Computed values

[HSE] Pd2Cu3In3 (P-62m): formation energy per atom = -0.31 eV/atom
[HSE] tetragonal AuMnSb (P4/nmm, no. 129) (remark: not the ground state; doubtful): formation energy per atom = -0.03 eV/atom
[r²SCAN+D4] orthorhombic Al2B4N3P3 (C222, no. 21) (remark: doubtful: it includes the strain energy of another functional's geometry): formation energy per atom = -0.49 eV/atom
[WC] AgCu2 (Immm) (remark: doubtful: it includes the strain energy of another functional's geometry): formation energy per atom = 0.10 eV/atom
[optB88-vdW] monoclinic Ru4Al7In5 (Cm, no. 8) (remark: doubtful: it includes the strain energy of another functional's geometry): formation energy per atom = -0.30 eV/atom
[DFT-LDA] orthorhombic CaSnSSe (Pmm2, no. 25): formation energy per atom = -1.33 eV/atom
[GGA-PBEsol] CaAu2In (Fm-3m): formation energy per atom = -0.59 eV/atom
[GGA-PBEsol] BaCaCuGe (R3m): formation energy per atom = -0.37 eV/atom
[r²SCAN] monoclinic InAl3N2As2 (Cm, no. 8): formation energy per atom = -0.46 eV/atom
[HSE] Al4Se3S2 (C2/m): formation energy per atom = -0.80 eV/atom
[DFT-LDA] AlB2-type titanium diboride: formation energy per atom = -1.14 eV/atom; vs experiment: formation enthalpy -294.1 kJ/mol (298 K, calorimetry)
[vdW-DF-C09] tetragonal YSi2NbO8 (I-4, no. 82) (remark: doubtful: it includes the strain energy of another functional's geometry): formation energy per atom = -3.11 eV/atom
[GGA-PBEsol] tetragonal IrPO4 (I41md, no. 109): formation energy per atom = -1.23 eV/atom
[AM05] YNi2GeP (I4mm): formation energy per atom = -0.96 eV/atom
[vdW-DF-cx] monoclinic indium orthoniobate (C2/m, no. 12) (remark: doubtful: it includes the strain energy of another functional's geometry): formation energy per atom = -2.33 eV/atom
[GGA-PBEsol] rhombohedral In5As4Sb (R3m, no. 160): formation energy per atom = -0.16 eV/atom
[r²SCAN+rVV10] rhombohedral TiTaAgC (R3m, no. 160): formation energy per atom = -0.45 eV/atom
[PET-OMat-S (machine-learned potential)] trigonal Ag3CeBi2 (P-3m1, no. 164): formation energy per atom = -0.19 eV/atom
[DFT-LDA] orthorhombic CdSiAsN (I212121, no. 24) (remark: doubtful: it includes the strain energy of another functional's geometry): formation energy per atom = -0.38 eV/atom
[DFT-LDA] monoclinic PbMg5Se6 (C2/m, no. 12): formation energy per atom = -1.07 eV/atom
[r²SCAN+D3(BJ)] CaRh2GaGe (I4mm): formation energy per atom = -0.84 eV/atom
[PET-MAD-S 1.6 (machine-learned potential)] NaCdBi (F-43m): formation energy per atom = -0.32 eV/atom
[PET-OMAD-S (machine-learned potential)] rhombohedral gallium mononitride (R3m, no. 160): formation energy per atom = -0.61 eV/atom; vs experiment: GaN (P63mc): formation enthalpy -100 kJ/mol
[rVV10] hexagonal W4AuSnC2 (P-6m2, no. 187): formation energy per atom = 0.30 eV/atom